DFT results

compound	space group	system	method	remark	result	measured
Al$_{3}$Cu$_{3}$Ag$_{2}$	P$\bar{6}$m2	-	PBEsol	-	density of states within about 0.2 eV of the Fermi level 0.257 states/eV per atom	-
HfTiCN	P4/mmm	biaxially strained by -0.8% in the (100) plane	LAK	-	density of states within about 0.2 eV of the Fermi level 0.282 states/eV per atom; mean Fermi velocity 7.001 10⁵ m/s	-
ReMoS$_{4}$	P$\bar{6}$m2	external pressure of 4 GPa	r2SCAN+rVV10	-	density of states within about 0.2 eV of the Fermi level 0.469 states/eV per atom	-
rock-salt LaP	Fm-3m	-	PBE	doubtful	density of states within about 0.2 eV of the Fermi level 0.084 states/eV per atom	-
TiScO$_{3}$	Pm$\bar{3}$m	external pressure of 4 GPa	PBEsol	-	density of states within about 0.2 eV of the Fermi level 0.503 states/eV per atom	-
CoFeO$_{3}$	R$\bar{3}$	-	PBEsol	-	density of states within about 0.2 eV of the Fermi level 0.801 states/eV per atom; spin polarisation near the Fermi level 7.96 %; largest spin moment on one atom 3.150 μB	-
Ga$_{2}$InN$_{2}$Sb	Imm2	-	r2SCAN+D4	-	density of states within about 0.2 eV of the Fermi level 0.171 states/eV per atom	-
Ge$_{2}$C$_{3}$	R3m	-	GFN1-xTB (tight binding)	-	density of states within about 0.2 eV of the Fermi level 0.183 states/eV per atom	-
MoSb	P$\bar{6}$m2	-	PBEsol	-	density of states within about 0.2 eV of the Fermi level 0.482 states/eV per atom; mean Fermi velocity 5.268 10⁵ m/s	-
hcp Co	P6$_{3}$/mmc	-	PBEsol	-	density of states within about 0.2 eV of the Fermi level 0.855 states/eV per atom; mean Fermi velocity 3.473 10⁵ m/s; spin polarisation near the Fermi level -62.26 %; largest spin moment on one atom 1.580 μB	ordered moment = 1.71 μB (powder, for Co)
SiGa	F$\bar{4}$3m	-	LDA	-	density of states within about 0.2 eV of the Fermi level 0.562 states/eV per atom; mean Fermi velocity 7.825 10⁵ m/s; energy relative to the I-4m2 structure 94.87 meV/atom	-
TlZr$_{2}$C MAX phase	-	-	PBEsol	-	density of states within about 0.2 eV of the Fermi level 0.291 states/eV per atom	-